{"compound": "Sc₄Al₄SO₁₁", "space_group": "P1", "system": "close dopant pair", "method": "PBEsol", "remark": "doubtful: the cell isn't fully relaxed", "defect–defect interaction energy (negative if attractive) [eV]": -0.749}
{"compound": "(1 0 0) CdZn₄SeTe₄ surface", "space_group": "Imm2", "system": "6.4-Å-thick slab", "method": "rev-vdW-DF2", "ionisation energy [eV]": 5.36}
{"compound": "(1 0 0) H₂V₂O₅ surface", "space_group": "C2/m", "system": "11.9-Å-thick slab", "method": "HSE06", "ionisation energy [eV]": 6.72}
{"compound": "YMn₂Ge₂", "space_group": "I4/mmm", "system": "neutral vacant Y site (Va_Y), cell size N_atoms = 25", "method": "PBEsol", "D(E) averaged from about 0.4 eV below to about 0.4 eV above EF [states/eV per atom]": 0.661, "spin polarization near EF [%]": -17.56, "total magnetic moment per cell [μB]": 19.88, "largest on-site spin moment [μB]": 2.140}
{"compound": "SrZnBiF", "space_group": "P4/nmm", "system": "S substituting for Bi (S_Bi), 1 out of 8", "method": "PBEsol", "remark": "doubtful", "substitutional energy [eV]": -0.95}
{"compound": "ZrTi₂InB", "space_group": "P2/m", "method": "r2SCAN", "D(E) averaged from about 0.4 eV below to about 0.4 eV above EF [states/eV per atom]": 0.642}
{"compound": "Sc2AlInN4", "space_group": "Pm", "method": "PBEsol", "average distance from In to its 4 nearest neighbors [Å]": 2.132, "average distance from Al to its 4 nearest neighbors [Å]": 1.950}
{"compound": "CsCl-type KF", "system": "O substituting for F (O_F), 1 out of 16", "method": "PBEsol+SOC", "total magnetic moment per cell [μB]": 0.999, "largest on-site spin moment [μB]": 0.710, "magnitude of the largest atomic orbital magnetic moment [μB]": 0.236}
{"compound": "La₂NiGeO₆", "space_group": "C2/m", "system": "Al substituting for Ge (Al_Ge), 1 out of 4", "method": "PBEsol", "remark": "not the ground state", "total magnetic moment per cell [μB]": 7, "largest on-site spin moment [μB]": 1.404}
{"compound": "TiPdNiAl", "space_group": "F4̄3m", "method": "r2SCAN", "D(E) averaged from about 0.4 eV below to about 0.4 eV above EF [states/eV per atom]": 0.729}
{"compound": "CoCuSn2", "space_group": "P-6m2", "method": "PBEsol", "enthalpy of formation [eV atom⁻¹]": -0.06}
{"compound": "Ba2ZnGa4Ge3", "space_group": "P-4m2", "system": "neutral Ge-on-Ga antisite (site 3 of 3), 30-atom cell, from the pure elements", "method": "MACE-MPA-0 (machine-learned potential)", "formation enthalpy [eV]": 0.24}
{"compound": "delafossite ScAgO2", "space_group": "R-3m", "system": "(11-20) surface, 4.8 Å film", "method": "r2SCAN", "calculated bandgap energy [eV]": 2.54, "experimental value": "bulk ScAgO2 (R-3m): optical gap 3.8 eV (powder, diffuse reflectance)"}
{"compound": "ZrTe₃", "space_group": "P2₁/m", "system": "I substituting for Te (I_Te) (site 1 of 3), 1 out of 24", "method": "r²SCAN+D3(BJ)", "substitutional energy [eV]": -0.35}
{"compound": "Sc₂SiSe", "space_group": "R3̄m", "method": "r2SCAN", "calculated bandgap energy [eV]": 0.00}
{"compound": "SiO₂", "space_group": "P1", "system": "C substituting for O (C_O) (site 3 of 8), 1 out of 32", "method": "HSE06", "calculated energy of the lowest unoccupied state relative to the highest occupied state [eV]": 4.091, "total magnetic moment per cell [μB]": 2, "largest on-site spin moment [μB]": 1.032}
{"compound": "Rb₂ZrSb₂", "space_group": "Ibam", "method": "HSE06", "crystallographic density Dx [g/cm3]": 3.812, "mean NN distance [Å]": 3.186, "cell length a [Å]": 8.055, "unit-cell edge length b [Å]": 15.01, "lattice constant c [Å]": 7.286, "average distance from Zr to its 4 nearest neighbors [Å]": 2.815}
{"compound": "(0 0 1) CaIn₃Bi₂ surface", "space_group": "C2/c", "system": "17.9-Å-thick slab", "method": "HSE06", "calculated bandgap energy [eV]": 0.00}
{"compound": "Zn3In", "system": "(001) film, about 8 Å thick", "method": "HSE06", "calculated bandgap energy [eV]": 0.00}
{"compound": "MgAg₃Ga₃", "space_group": "R3̄m", "method": "PET-OMAD-S (machine-learned potential)", "lowest Γ-point phonon frequency excluding acoustic modes (imaginary reported as negative) [1/cm]": 23.26}
{"compound": "Ti₂Ir₉Ni", "space_group": "P4/mmm", "system": "neutral H at an interstitial site (Hᵢ), 48-site supercell, all Δμ = 0 relative to the elemental phases", "method": "r2SCAN", "formation enthalpy [eV]": 0.28}
{"compound": "Hf3Ti2S5Se5", "space_group": "Cm", "system": "sheet, 1 layer", "method": "HSE12", "calculated lowest direct bandgap [eV]": 1.168}
{"compound": "BaWO₄", "space_group": "P2₁/m", "method": "HSE06", "shortest interatomic distance [Å]": 1.774}
{"compound": "CuAu-ordered CuInS2", "space_group": "P-4m2", "system": "Fe substituting for Cu, 1 in 8", "method": "LDA", "total magnetic moment per cell [μB]": 3.075, "largest on-site spin moment [μB]": 2.677}
{"compound": "B19 VPt", "space_group": "Pmma", "system": "(001) surface, 19.0 Å film", "method": "HSE06", "E_vac − EF [eV]": 4.83}
{"compound": "BaSrTe2", "space_group": "R3m", "system": "As substituting for Te (site 2 of 2), 1 in 14", "method": "r2SCAN", "substitutional energy [eV]": 2.66}
{"compound": "Ti₂TaNbC₃", "space_group": "R3m", "method": "PBEsol", "lowest Γ-point phonon frequency excluding acoustic modes (imaginary reported as negative) [1/cm]": 89.16}
{"compound": "(101̄0) YbZnSn surface", "space_group": "P6₃mc", "system": "4.0-Å-thick slab", "method": "PBEsol", "remark": "doubtful", "D(E) averaged from about 0.2 eV below to about 0.2 eV above EF [states/eV per atom]": 1.986}
{"compound": "3R-LaCuO₂", "system": "Gd substituting for La (Gd_La), 1 out of 13", "method": "r2SCAN", "total magnetic moment per cell [μB]": 7, "largest on-site spin moment [μB]": 6.741}
{"compound": "(0 1 0) ZrCoSi surface", "space_group": "P2₁/m", "system": "5.7-Å-thick slab", "method": "r2SCAN", "mean NN distance [Å]": 2.402, "z_max − z_min of the slab's atomic positions [Å]": 4.058, "shortest interatomic distance [Å]": 2.226}
{"compound": "(0 0 1) TiGe surface", "space_group": "Cmcm", "system": "9.2-Å-thick slab", "method": "r²SCAN+SOC", "remark": "doubtful: it includes the strain energy of another functional's geometry", "γ_surf [J m-2]": 1.48}
{"compound": "SnPSe3", "space_group": "P21/c", "method": "HSE06", "calculated largest Eg near the Fermi energy [eV]": 2.376, "calculated energy of the lowest unoccupied state relative to the highest occupied state [eV]": 2.376, "experimental value": "band gap 1.73 eV (single crystal)"}